[GFN1-xTB (tight binding)] white tin (tin), (100) plane strained biaxially by +0.8% (remark: doubtful): elastic strain energy = -112.5 meV atom⁻¹, mean biaxial stress (tension positive) = -8.511 GPa
[r²SCAN+rVV10] Cs2AuAs [Cmcm]: computed band gap = 0.98 eV
[HSE06] Ba2Zn4Al2SiGe [Amm2]: ΔHf = -0.32 eV/atom
[rSCAN] Nb2CdC [P6_3/mmc]: N(E) within ~0.2 eV of EF = 0.396 states/eV per atom
[optB86b-vdW] Y2CuZn [P4/mmm]: N(E) within ~0.2 eV of EF = 0.909 states/eV per atom, mean carrier speed at the Fermi energy = 3.063 10⁵ m/s
[optB86b-vdW] W2RuPt3Ni2 [Fmmm] (remark: doubtful: it includes the strain energy of another functional's geometry): enthalpy of mixing ΔH_mix from the P4/mmm end members WRu2Ni and WPt2Ni = -33.78 meV atom⁻¹
[r²SCAN+D3(BJ)] 1T-titanium disulfide, +2% strain applied along the [11-20] axis: atomic volume = 19.3 Å^3/atom [expt.: unstrained TiS2 (P-3m1): volume 18.96 Å³/atom (diffraction)]
[HSE06+D3(BJ)] KSnFI2 [P2_1/m], (001)-plane biaxial strain: +3%, cell clamped out of plane: computed smallest direct gap = 3.178 eV, elastic strain energy = 6.741 meV atom⁻¹, mean biaxial stress (tension positive) = 1.085 GPa
[r²SCAN] TiMn2Ga [Fm-3m], (001) plane strained biaxially by -2.4% (remark: doubtful): net spin moment = 1.15 Bohr magnetons per atom
[HSE06+D3(BJ)] Ti2SnAsTe2 [P-4m2]: lowest zone-center optical phonon frequency (negative if imaginary) = 87.52 1/cm
[LDA] RhAsS [Pca2_1] (remark: doubtful: it includes the strain energy of another functional's geometry): ΔHf = -0.76 eV/atom
[PET-OMat-S (machine-learned potential)] CoAu3 [R-3m]: atomic volume = 16.5 Å^3/atom
[HSE06+D3(BJ)] HfZrTiTe5S [P1]: ΔHf = -1.06 eV/atom
[HSE06] Ag2HgSnSe4 [I-42m]: CBM effective mass = 0.06 m0
[revTPSS] NaAlS2 [I-4m2]: ΔHf = -1.19 eV/atom
[LAK] MgZr2Ti [P4/mmm]: atomic volume = 22.6 Å^3/atom